Calculated properties

[DFT (PBEsol)] Rh2Ni [C2/m]: volume = 12.6 Å³/atom
[DFT-LDA] Zn3SnHg2S6 [P1], uniaxial strain ε = -3.6% along [100]: calculated band gap = 0.45 eV
[HSE06+D3] IrTeF [P3m1]: density = 9.932 g/cm³, mean distance to the nearest neighbour = 2.424 Å, lattice constant a = 3.638 Å, lattice constant c = 4.942 Å, mean distance from the Te site to its 3 nearest neighbours = 2.510 Å
[EAM (force field)] TiPt2Al [P4/mmm] (remark: doubtful: it relaxed to a cell whose proportions differ from the given one's by over 8%; without LO-TO splitting): highest zone-center phonon frequency = 276 cm-1
[PET-OMAD-S (machine-learned potential)] IrRu5 [Cmmm], -1% (001) biaxial strain: energy relative to the unstrained cell = 5.377 meV/atom, mean in-plane stress, positive in tension = -6.505 GPa
[DFT (PBEsol)] TlAsP2Se6 [P21]: formation energy = -0.13 eV/atom
[optB86b-vdW] C17H22O5S [P1]: calculated band gap = 3.10 eV
[DFT (PBEsol)] Co3Ge [Cmcm], NSP calculation: volume = 10.8 Å³/atom
[DFT (PBEsol)] Eu2Rh2Al8SiGe3 [I4mm], P = 16 GPa: lattice constant a = 5.649 Å, lattice constant c = 15.93 Å, density = 6.348 g/cm³, mean distance to the nearest neighbour = 2.460 Å, shortest distance from Si to its first shell of neighbours = 2.269 Å, longest distance from Si to its first shell of neighbours = 2.467 Å
[DFT (PBEsol)] Bi3O4Br [P4/mmm]: shear modulus (Hill average) = 34.89 GPa, Young's modulus (Hill average) = 89.29 GPa, elastic constant C11 = 148.2 GPa, elastic constant C12 = 83.58 GPa, elastic constant C13 = 32.70 GPa
[DFT (PBEsol)] FeCuSi [Cmcm], at 8 GPa: volume = 10.7 Å³/atom
[r2SCAN meta-GGA] Pd2Pt6Si [Immm]: density of states within about 0.2 eV of the Fermi level = 0.987 states/eV per atom
[HSE06 hybrid DFT] Mg3Ni2In2 [R-3m]: bulk modulus = 74 GPa
[DFT (PBEsol)] Pt4In3Ga [I4/mmm]: volume = 16.8 Å³/atom
[BEEF-vdW] Sb4S3Se2Te [P3m1], uniaxial strain ε = -0.75% along [1-100]: energy relative to the unstrained cell = 0.307 meV/atom, uniaxial stress, positive in tension = -0.444 GPa
[HSE06 hybrid DFT] Eu2O2Se [P-3m1]: largest spin moment on one atom = 5.914 μB
[GAM] Ru7Ga3 [C2/m]: calculated band gap = 0.00 eV
[PET-OMAD-S (machine-learned potential)] Ca5PdCd4 [P4/mmm]: bulk modulus = 40 GPa
[r2SCAN meta-GGA] BiTiF6 [R-3]: volume = 15.5 Å³/atom
[r2SCAN meta-GGA] LaPtGa5 [P4/mmm]: volume = 19.8 Å³/atom
[PBE0-1/3] LiHg2TlTe4 [P1]: calculated band gap = 1.61 eV
[HSE06+D3] C2H8ClNOGe [P-1]: lattice constant a = 5.849 Å, lattice constant b = 6.551 Å, lattice constant c = 8.979 Å, density = 1.764 g/cm³, mean distance to the nearest neighbour = 1.312 Å, shortest distance from H to its first shell of neighbours = 1.089 Å
[DFT (PBEsol)] SnCu2SbBi2 [Cm]: bulk modulus = 68 GPa
[r2SCAN meta-GGA] Mg3Cd3S4Se2 [P3m1], +3% biaxial strain in the (0001) plane, other dimensions held: hole mass (harmonic mean over directions) = 0.544 m_e, energy relative to the unstrained cell = 16.43 meV/atom, mean in-plane stress, positive in tension = 3.441 GPa
[DFT-LDA] SrCoCuZn [R3m], fixed SrPdCuZn cell: density of states within about 0.2 eV of the Fermi level = 0.951 states/eV per atom, mean Fermi velocity = 2.478 10⁵ m/s, spin polarisation near the Fermi level = -36.13 %, largest spin moment on one atom = 0.602 μB
[PBEsol+DMFT] NiTa2Se6 [C2/m]: largest lasting moment of a d shell in the paramagnet = 0.000 μB, largest instantaneous moment of a d shell = 0.983 μB, mass enhancement of the quasiparticles = 1.030
[PET-OMAD-S (machine-learned potential)] TaNb2WC4 [R3m]: bulk modulus = 300 GPa
[GW (G0W0 from r2SCAN)] lead metastannate [R-3], P = 10 GPa: calculated band gap = 3.82 eV; vs experiment: PbSnO3 (Fd-3m) at ambient pressure: band gap = 2.8 eV (powder, UV-vis diffuse reflectance)
[DFT-LDA] CaIrIn2 [Cmcm], fixed SrIrIn2 cell: density of states within about 0.2 eV of the Fermi level = 0.561 states/eV per atom
[r2SCAN meta-GGA] chalcopyrite CuBSe2, (100) biaxial strain, ε∥ = +1%, ε⊥ = 0: onset of strong absorption (10 per μm) = 2.626 eV, reflectance at 589 nm = 30.48 %, refractive index at 589 nm = 3.466, extinction coefficient at 589 nm = 0.009, refractive index at 193 nm = 2.686, extinction coefficient at 193 nm = 1.818
[PET-OMAD-S (machine-learned potential)] Zn2Sn2Se3Te [P4mm]: lowest optical phonon at the zone centre (negative if imaginary) = -95.19 cm⁻¹
[r2SCAN+D3(BJ)] C2N2O3 [Pnma]: lowest optical phonon at the zone centre (negative if imaginary) = 29.74 cm⁻¹